First-principles data

Task: estimate the rev-vdW-DF2 result for B6N5P (space group Cm).
Answer: shortest B–neighbor distance in the first coordination shell 1.417 Å and distance from boron to the furthest atom in its first coordination sphere 1.479 Å

Task: estimate the r2SCAN+rVV10 result for rock-salt LiCl (space group Fm-3m).
Answer: V/N 16.4 Å³/atom
Measurements on LiCl (Fm-3m) find a volume of 17.00 Å³/atom (diffraction).

Q: What does MACE-MPA-0 (machine-learned potential) give for MoWB2 (space group I41md)?
A: The single-crystal elastic constant C44 is 252.9 GPa.

Task: estimate the DFT-PBE result for In2GaAlO6 (space group P-6m2) (-2.25% biaxial strain in the (0001) plane) (remark: doubtful).
Answer: mh* (harmonic average over directions) 2.304 m0

Task: estimate the DFT-PBE result for Pb4SSeTe2 (space group Pmm2).
Answer: wavenumber of the lowest-lying optical phonon at the Brillouin zone centre (negative if imaginary) -75.22 cm⁻¹

Task: estimate the DFT-PBEsol result for HfTi3Si2Ge2 (space group Pm) (-1% axial strain in the [100] direction).
Answer: density of states within about 0.2 eV of the Fermi energy 0.283 states/eV per atom, E_strained − E_unstrained 1.381 meV/atom and uniaxial normal stress (compression negative) -2.535 GPa

Q: What does PBE+rVV10L give for PbCd2S3 (space group Cmmm) (in the unit cell of BaCd2S3)?
A: The density of states within about 0.2 eV of the Fermi energy is 0.092 states/eV per atom.

Q: What does WC give for CdZn4Se5 (space group R3m)?
A: The electron effective mass is 0.09 m0.